{"formula": "Co20Al3B6", "sg": "Fm-3m", "experimental value": "ordered moment = 0.6 μB (for Co, thermomagnetic measurement)", "xc": "HSE12s", "largest spin moment on one atom [μB]": 1.880}
{"formula": "K2CrOF5", "sg": "Cmcm", "xc": "DFT-LDA", "largest spin moment on one atom [μB]": 1.120}
{"formula": "CuZnP2O7", "sg": "C2", "xc": "r2SCAN+rVV10", "largest spin moment on one atom [μB]": 0.740}
{"formula": "Ca4IrO6", "sg": "R-3c", "experimental value": "ordered moment = 0.42 μB (for Ir, 4 K, neutron powder diffraction)", "xc": "GGA-PBEsol", "largest spin moment on one atom [μB]": 0.479}
{"formula": "Rb3Mn2Br7", "sg": "I4/mmm", "xc": "HISS", "remark": "not the ground state", "largest spin moment on one atom [μB]": 4.702}
{"formula": "gadolinium aluminate perovskite", "sg": "Pnma", "experimental value": "ordered moment = 6.1 μB (for Gd, below 0.83 of the Néel temperature, neutron diffraction)", "xc": "HSE", "largest spin moment on one atom [μB]": 6.934}
{"formula": "NiSe2O5 (nickel diselenite)", "sg": "C2/c", "xc": "BEEF-vdW", "largest spin moment on one atom [μB]": 1.588}
{"formula": "α-CaB2H8", "sg": "Fddd", "case": "neutral H vacancy (VH) (site 1 of 2), 44 atoms per supercell", "xc": "HSE", "remark": "doubtful: two programs disagree under PBEsol", "largest spin moment on one atom [μB]": 0.326}
{"formula": "Cs2RhF4Cl2", "sg": "I4/mmm", "xc": "MS1", "largest spin moment on one atom [μB]": 0.757}
{"formula": "huntite-type YAl3B4O12", "case": "substitutional Ge impurity at the B site (GeB) (site 1 of 2), on 1 of 8 sublattice sites", "xc": "mBJ", "remark": "doubtful: differences from other cells or methods may come from unequal k-meshes, smearings or other settings", "largest spin moment on one atom [μB]": 0.437}
{"formula": "ilmenite NiTiO3", "sg": "R-3", "experimental value": "ordered moment = 2.2 μB (trigonal, for Ni, 4.2 K)", "xc": "PBEsol+U", "remark": "not the ground state", "largest spin moment on one atom [μB]": 1.783}
{"formula": "TmCrO4", "sg": "I41/amd", "xc": "N12-SX", "remark": "doubtful: the run may have ended in a false, metastable or unconverged electronic or spin state", "largest spin moment on one atom [μB]": 2.001}
{"formula": "Li2MnSiO4 (lithium manganese silicate)", "sg": "Pmn21", "xc": "HLE16", "largest spin moment on one atom [μB]": 4.637}
{"formula": "VRe2O8", "sg": "P-3m1", "xc": "rev-vdW-DF2", "largest spin moment on one atom [μB]": 1.535}
{"formula": "NaMnCl3", "sg": "R-3", "xc": "DFT-LDA", "largest spin moment on one atom [μB]": 4.284}
{"formula": "Pb2AlTaO6", "sg": "R-3", "case": "neutral Ta-on-Pb antisite, 40-atom cell", "xc": "GGA-PBEsol", "remark": "doubtful", "largest spin moment on one atom [μB]": 0.917}